## NiAlF5 in C2/m, -0.8% biaxial strain in the (001) plane
PBEsol+U results
volume: 11.3 Å³/atom

## monoclinic SnGe₄Te₅ in No. 8, uniaxial strain ε = +1.2% along [100]
DFT-LDA results
volume: 27.2 Å³/atom

## In in I4/mmm
MACE-MPA-0 (machine-learned potential) results
remark: doubtful
volume: 27.2 Å³/atom
experiment: volume 25.49 Å³/atom (diffraction)

## Mg5AgAuZn5 in Pm, -1% biaxial strain in the (010) plane
PET-MAD-S 1.6 (machine-learned potential) results
volume: 17.7 Å³/atom

## RbFeCl3 in P63/mmc, -1% biaxial strain in the (0001) plane
DFT (PBEsol) results
volume: 23.8 Å³/atom

## SnGeSiO6 in P2
SevenNet-0 (machine-learned potential) results
volume: 17.6 Å³/atom

## trigonal SnTaS₂Se₂ in No. 156
PBE+D3(BJ) results
volume: 21.4 Å³/atom

## L12 Ni3Ge in Pm-3m
DFT (PBEsol) results
volume: 11.0 Å³/atom

## monoclinic Cu₂CdSnO₄ in No. 12, biaxially strained by +2% in the (001) plane
PET-MAD-S 1.6 (machine-learned potential) results
volume: 14.2 Å³/atom

## tetragonal GeSc₂Se₂Te₂ in No. 119, biaxially strained by -0.8% in the (001) plane
DFT (PBE) results
volume: 26.3 Å³/atom

## Ni3Cu3InBi in Pm
DFT (PBEsol) results
volume: 13.7 Å³/atom

## vacancy-ordered double perovskite Cs₂PtCl₆, uniaxial strain ε = -0.5% along [111]
PET-MAD-S 1.6 (machine-learned potential) results
volume: 30.6 Å³/atom
experiment: unstrained Cs2PtCl6 (Fm-3m): volume 29.35 Å³/atom (diffraction)